DFT results

* cesium mercury arsenide (CsHg4As3) (space group P4/mmm, No. 123), fixed CsCd4As3 cell: GGA-PBEsol density of states within about 0.2 eV of the Fermi level 0.230 states/eV per atom
* AlH3 (aluminum hydride) (space group R-3c, No. 167): DFT-LDA mean electron effective mass 0.31 m_e
* TaZrTi2O8 (space group Cmm2): GGA-PBEsol largest spin moment on one atom 0.441 μB
* Na2S (sodium sulfide) (space group P6_3/mmc, No. 194): GGA-PBE (remark: doubtful: it includes the strain energy of another functional's geometry) formation energy -1.0 eV/atom; vs measured: Na2S (Fm-3m): formation enthalpy = -365 kJ/mol (298 K, thermochemical tables)
* Mg3ZnSi2O8 (space group R-3m): PBEsol+D3(BJ) hole mass (harmonic mean over directions) 1.364 m_e
* tetragonal germanium dioxide: r2SCAN meta-GGA (remark: doubtful: it includes the strain energy of another functional's geometry) formation energy -1.9 eV/atom; vs measured: formation enthalpy = -580.2 kJ/mol, or -2.0045 eV/atom (crII, 298.15 K)
* palladium chromium oxide (PdCrO2) (space group R-3m, No. 166): GGA-PBE (remark: not the ground state) lattice constant a 2.973 Å, lattice constant c 18.12 Å, density 6.840 g/cm³, mean distance to the nearest neighbour 1.994 Å; vs measured: a = 2.923, c = 18.093 Å (delafossite, 300 K, hexagonal setting, synchrotron X-ray powder diffraction)
* Cs2LiGaH4F2 (space group C2/m), -1% uniaxial strain along [001]: GLLB-SC mean electron effective mass 0.67 m_e
* CdI2, sheet, +0.8% biaxial strain in its plane: GGA-PBEsol electron affinity 3.9 eV
* CsGeI3 (space group R3m): PET-OMAD-S (machine-learned potential) volume 41 Å³/atom; vs measured: volume = 42.79 Å³/atom (293 K, diffraction)
* YW6P4Cl4 (space group P-1), -2.4% uniaxial strain along [010], other dimensions held: GGA-PBE theoretical band gap 0.0 eV
* sodium bismuth lead oxide (NaBiPb2O6) (space group P4mm, No. 99), fixed NaBiZr2O6 cell: r2SCAN meta-GGA mean distance to the nearest neighbour 2.134 Å, mean distance from the Pb site to its 6 nearest neighbours 2.120 Å
* Ag-Cu-Bi compound Ag5CuBi2 (space group Pm, No. 6): PBE+D3(BJ) density of states within about 0.2 eV of the Fermi level 0.320 states/eV per atom
* ZrSn3S8 (space group R-3m): GGA-PBEsol lattice constant a 7.318 Å, lattice constant c 17.88 Å, density 4.227 g/cm³, mean distance to the nearest neighbour 2.568 Å, shortest distance from Zr to its first shell of neighbours 2.572 Å, longest distance from Zr to its first shell of neighbours 2.572 Å
* alpha-Bi2SeO5 (space group Aem2), -4.5% biaxial strain in the (100) plane: rev-vdW-DF2 theoretical band gap 2.8 eV
* Ir-Co-Ni-Cu compound IrCo2NiCu4 (space group P4/mmm, No. 123): PET-OMat-S (machine-learned potential) bulk modulus 180 GPa